Simulation summary

We ran DFT-r2SCAN on CrVO5 (space group C2) and found that its volume is 12.7 Å³/atom.

We ran r²SCAN+rVV10 on L10 TiGa (space group P4/mmm) and found that its volume is 15.3 Å³/atom.

When Be4WO7 (space group F-43m) is calculated with DFT-r2SCAN, the volume is 9.1 Å³/atom.

We ran DFT-r2SCAN on ErLuNi2I (space group P63mc) and found that its volume is 22.3 Å³/atom.

When KMgVO4 (space group Pnma) is calculated with DFT-r2SCAN, the volume is 13.2 Å³/atom.

When SnICl (space group P63mc) is calculated with DFT-r2SCAN, the volume is 36.7 Å³/atom.

When BaMgSi (space group P4/nmm) is calculated with DFT-r2SCAN, the volume is 28.3 Å³/atom. Experiment gives BaMgSi (P4/nmm) a volume of 27.88 Å³/atom (diffraction).

When Ti2ON2 (space group C2/c) is calculated with DFT-r2SCAN, the volume is 10.4 Å³/atom.

We ran r²SCAN+rVV10 on Fe2PdSb2Te4 (space group P21/c) and found that its volume is 23.1 Å³/atom.

We ran DFT-r2SCAN on Zr5Al2Si (space group Cmcm) and found that its volume is 20.4 Å³/atom.

We ran DFT-r2SCAN on Ag3O (space group P63/m) and found that its volume is 15.2 Å³/atom. In the lab, Ag3O (P-31m) shows a volume of 15.16 Å³/atom (diffraction).

When gamma-Li2BeSiO4 is calculated with DFT-r2SCAN, the volume is 9.0 Å³/atom. In experiments on Li2BeSiO4 (Pc), the volume is 8.88 Å³/atom (diffraction).